rock-salt CaTe (space group Fm-3m)
functional: PBEsol
D_calc: 4.456 g cm⁻³
mean nearest-neighbour (NN) spacing: 3.150 Å
cell parameter a: 6.299 Å
average nearest-neighbor distance at the 6-coordinate Ca site: 3.150 Å
lab value: density = 4.33 g/cm³ (B1), a = 6.356 Å (NaCl type, 298 K)

beta-Li3N (space group P63/mmc)
functional: r2SCAN
D_calc: 1.714 g cm⁻³
mean nearest-neighbour (NN) spacing: 2.046 Å
cell parameter a: 3.524 Å
unit-cell edge length c: 6.275 Å
average nearest-neighbor distance at the 11-coordinate N site: 2.185 Å
lab value: a = 3.562, c = 6.336 Å (293 K, powder X-ray diffraction); Li3N (P6/mmm): density = 1.28 g/cm³

TaCoNiAl (space group P4mm)
functional: PBEsol
D_calc: 10.73 g cm⁻³
mean nearest-neighbour (NN) spacing: 2.491 Å
cell parameter a: 2.763 Å
unit-cell edge length c: 6.600 Å
average nearest-neighbor distance at the 14-coordinate Co site: 2.709 Å

Zn3CdO4 (space group Pm-3m)
functional: PBEsol
D_calc: 7.194 g cm⁻³
mean nearest-neighbour (NN) spacing: 2.207 Å
cell parameter a: 4.414 Å
mean Cd–neighbor distance (6 nearest neighbors): 2.207 Å
mean Zn–neighbor distance (6 nearest neighbors): 2.207 Å

Ti2PtAl (space group P3m1)
functional: r2SCAN
D_calc: 8.229 g cm⁻³
mean nearest-neighbour (NN) spacing: 2.699 Å
cell parameter a: 2.913 Å
unit-cell edge length c: 8.724 Å
average nearest-neighbor distance at the 12-coordinate Pt site: 2.802 Å

ZnSe, -1% biaxial strain in the (001) plane
functional: PBEsol
D_calc: 5.418 g cm⁻³
mean nearest-neighbour (NN) spacing: 2.431 Å
minimum first-shell distance around Zn: 2.431 Å
distance from Zn to its farthest first-shell neighbor: 2.431 Å
lattice strain perpendicular to the (001) planes: 1.188 %
lab value: unstrained ZnSe (cubic, F-43m): density = 5.26 g/cm³

CdTe, +3.6% biaxial strain in the (001) plane
functional: PBEsol
D_calc: 5.692 g cm⁻³
mean nearest-neighbour (NN) spacing: 2.838 Å
minimum first-shell distance around Te: 2.838 Å
distance from Te to its farthest first-shell neighbor: 2.838 Å
lattice strain perpendicular to the (001) planes: -5.040 %
lab value: unstrained CdTe (zincblende, F-43m): density = 5.87 g/cm³

CoGe (space group Pm-3m)
functional: PBEsol
D_calc: 9.119 g cm⁻³
mean nearest-neighbour (NN) spacing: 2.497 Å
cell parameter a: 2.883 Å
average nearest-neighbor distance at the 8-coordinate Ge site: 2.497 Å
lab value: CoGe (Ni3Sn4 type, C2/m): density = 8.24 g/cm³ (pycnometric)

ScCuAs2 (space group P4/nmm)
functional: PBEsol
D_calc: 6.538 g cm⁻³
mean nearest-neighbour (NN) spacing: 2.602 Å
cell parameter a: 3.765 Å
unit-cell edge length c: 9.259 Å
average nearest-neighbor distance at the 12-coordinate Sc site: 2.922 Å

Mg4AgAu3 (space group Im-3m)
functional: PBEsol
D_calc: 9.546 g cm⁻³
mean nearest-neighbour (NN) spacing: 2.822 Å
cell parameter a: 6.518 Å
mean Ag–neighbor distance (8 nearest neighbors): 2.822 Å
mean Au–neighbor distance (8 nearest neighbors): 2.822 Å

LiTiO2 (space group I41/amd)
functional: PBEsol
D_calc: 4.242 g cm⁻³
mean nearest-neighbour (NN) spacing: 2.015 Å
cell parameter a: 4.030 Å
unit-cell edge length c: 8.370 Å
average nearest-neighbor distance at the 6-coordinate Ti site: 2.040 Å
lab value: LiTiO2 (Fm-3m): density = 3.8 g/cm³ (powder, cubic, disordered Li and Ti)

ZrSiC2 (space group P3m1)
functional: PBEsol
D_calc: 4.516 g cm⁻³
mean nearest-neighbour (NN) spacing: 1.951 Å
cell parameter a: 3.365 Å
unit-cell edge length c: 5.375 Å
average nearest-neighbor distance at the 4-coordinate Zr site: 2.132 Å